Simulation summary

r2SCAN+rVV10 gives chalcopyrite GaSb$_{0.5}$As$_{0.5}$ an atomic volume of 25.3 Å³/atom. DFT-r2SCAN predicts that beta-GaO(OH) (No. 31) has an atomic volume of 7.9 Å³/atom. Measurements on GaO(OH) (Pnma) find a volume of 8.22 Å³/atom (293 K, diffraction). DFT-r2SCAN predicts that Lu6WO12 (R-3) has an atomic volume of 12.8 Å³/atom. DFT-PBE gives rock-salt HgO (Fm-3m) an atomic volume of 14.9 Å³/atom. As measured, HgO (Imm2) has a volume of 16.13 Å³/atom (diffraction). DFT-r2SCAN gives BaRh$_{2}$Si$_{2}$ (No. 139) an atomic volume of 20.6 Å³/atom. DFT-r2SCAN predicts that Th (No. 229) has an atomic volume of 32.5 Å³/atom. Experiment gives it a volume of 34.71 Å³/atom (diffraction). DFT-r2SCAN predicts that BaYPd2 (Pmmn) has an atomic volume of 27.0 Å³/atom. r2SCAN+U predicts that BiMn2O6 (P-31m) has an atomic volume of 11.1 Å³/atom. DFT-r2SCAN gives RaNi$_{2}$As$_{2}$ (No. 139) an atomic volume of 21.1 Å³/atom. r2SCAN+rVV10 predicts that RbTlF2 (P4/nmm) has an atomic volume of 19.6 Å³/atom. r2SCAN+rVV10 gives Ca$_{5}$HO$_{4}$ (No. 87) an atomic volume of 13.9 Å³/atom. DFT-r2SCAN gives KLaF$_{4}$ (No. 141) an atomic volume of 17.0 Å³/atom. DFT-r2SCAN gives ordered RhGa$_{0.5}$Al$_{0.5}$ (No. 225) an atomic volume of 13.3 Å³/atom. DFT-r2SCAN predicts that Nb$_{2}$Bi$_{2}$N (No. 164) has an atomic volume of 21.2 Å³/atom. DFT-HSE06 gives Zn2ThGe4O12 (R-3) an atomic volume of 10.8 Å³/atom. r2SCAN+rVV10 predicts that Y$_{3}$PtTeI$_{2}$ (No. 160) has an atomic volume of 30.9 Å³/atom. DFT-PBE gives RbCu$_{4}$S$_{4}$ (No. 164) an atomic volume of 19.0 Å³/atom. DFT-r2SCAN predicts that CsLaTiO$_{4}$ (No. 62) has an atomic volume of 16.8 Å³/atom. DFT-r2SCAN gives HoWO$_{4}$Cl (No. 12) an atomic volume of 17.2 Å³/atom. DFT-r2SCAN gives PbFCl-type CaHCl an atomic volume of 16.7 Å³/atom. Experiment gives it a volume of 16.96 Å³/atom (diffraction). r2SCAN+U gives Sr$_{2}$CoFeO$_{6}$ (No. 139) an atomic volume of 11.4 Å³/atom. DFT-PBEsol gives Sc$_{2}$O$_{2}$Se (No. 164) an atomic volume of 14.0 Å³/atom. r2SCAN+rVV10 predicts that Cu$_{2}$Te$_{5}$I$_{2}$ (No. 164) has an atomic volume of 31.6 Å³/atom. optB86b-vdW gives antiperovskite Li$_{3}$OCl an atomic volume of 11.5 Å³/atom. r2SCAN+D4 predicts that AgSe (No. 12) has an atomic volume of 23.6 Å³/atom. r2SCAN+rVV10 predicts that Rb2ZrO3 (C2/m) has an atomic volume of 16.8 Å³/atom. DFT-r2SCAN gives MoO$_{2}$Cl$_{2}$ (No. 42) an atomic volume of 22.0 Å³/atom. r2SCAN+rVV10 gives cubic perovskite CsCdBr$_{3}$ an atomic volume of 33.2 Å³/atom. When CsCdBr3 (Pm-3m) is measured, the volume is 30.28 Å³/atom (diffraction). DFT-r2SCAN predicts that KBaBN$_{2}$ (No. 63) has an atomic volume of 18.9 Å³/atom. DFT-PBE predicts that MgZn2-type ThTc$_{2}$ has an atomic volume of 19.5 Å³/atom. DFT-r2SCAN predicts that Ti2ON2 (C2/c) has an atomic volume of 10.4 Å³/atom. DFT-r2SCAN predicts that Rb2BaW2O8 (C2/c) has an atomic volume of 18.5 Å³/atom.